First-principles data

Calculations on IrSi3BP4 (P1) with GGA-PBE yield a calculated least direct gap of 1.60 eV.
Calculations on YZrCu2Al (P42/mnm) with r²SCAN yield a net magnetic moment of 0.00 μB per atom.
Calculations on ThMnCo2Ni2 (Cmmm) with r²SCAN yield a net magnetic moment of 1.10 μB per atom.
Calculations on Ti2Co4CdSn (R-3m) with GGA-PBEsol yield a volume of 13.3 Å³ per atom.
With G0W0@r2SCAN (with r2SCAN's spin-orbit coupling added), we obtain for La4O4Se3 (P-1) a calculated least direct gap by G0W0 with spin-orbit coupling of 1.88 eV and a calculated excess of the least direct gap over the band gap by G0W0 with spin-orbit coupling of 0.00 eV.
Calculations on CaIn (Pm-3m) with r²SCAN yield a shear modulus of 20.5 GPa and a Young's modulus of 52 GPa.
Calculations on Cs3PtH (Pm-3m) with HSE yield a calculated least direct gap of 1.88 eV.
Calculations on LiYMo2O8 (I-4) with r²SCAN yield a volume of 12.2 Å³ per atom. As measured, LiYMo2O8 (P-1) has a volume of 13.00 Å³/atom (diffraction).